Simulation summary

Sc₄YN₅ [I4/mmm] | PBEsol | mean atomic volume 12 Å^3/atom
ordered PbHf₀.₅Zr₀.₅O₃ [P4/mmm] | SevenNet-l3i5 (machine-learned potential) | elastic modulus C44 62.19 GPa | Voigt-Reuss-Hill Poisson ratio ν_VRH 0.290 | polycrystalline longitudinal sound velocity 5.447 km/s | aggregate shear-wave velocity VS 2.960 km/s | Debye temperature ΘD from the average sound velocity 402.0 K
rock salt zirconium(III) nitride | LDA | mean atomic volume 12 Å^3/atom [expt.: volume 11.99 Å³/atom (diffraction)]
Al3As2Sb [Imm2], +3.38% shear strain between [100] and [001] | PET-MAD-S 1.6 (machine-learned potential) | elastic strain energy 4.429 meV atom⁻¹ | σ_shear 1.628 GPa
PbSrTi₂O₆ [Fm3̄m] | LDA | mean atomic volume 12 Å^3/atom
TaVH [Cm] | PBE | near-Fermi-level density of states (DOS, window half-width ≈ 0.2 eV) 0.623 states/eV per atom | mean magnitude of the group velocity on the Fermi surface 4.444 10⁵ m/s
TaAl₅C₄Si₂ [P3̄m1] | LAK (remark: doubtful: it includes the strain energy of another functional's geometry) | formation energy per atom 0.1 eV atom⁻¹
trigermanium tetranitride (Ge₃N₄) [I4̄3d], biaxial ε∥ = -0.75%, (110) plane | PBE | crystal density 5.663 g/cm3 | average nearest-neighbor distance ⟨dNN⟩ 1.856 Å | shortest Ge–neighbor distance in the first coordination shell 1.855 Å | longest Ge bond length in the first coordination shell 1.863 Å | strain component in the direction normal to (110) 0.422 % [expt.: unstrained Ge3N4 (phase not stated): density 5.25 g/cm³ (300 K)]
Pb₆SSe₂Te₃ [C2/m] | PBE (remark: doubtful) | CBM effective mass 0.14 mₑ
ordered Sn₀.₅Ge₀.₅Se₀.₅Te₀.₅ [R3m] | HSE06@PBE | calculated direct band gap 0.634 eV
rock-salt TaC [Fm-3m] | r2SCAN | mean atomic volume 11 Å^3/atom [expt.: volume 11.04 Å³/atom (diffraction)]
ordered AgIn₀.₅Ga₀.₅Se₂ [I4̄], biaxial ε∥ = -2.4%, (110) plane | PBEsol | mean atomic volume 25 Å^3/atom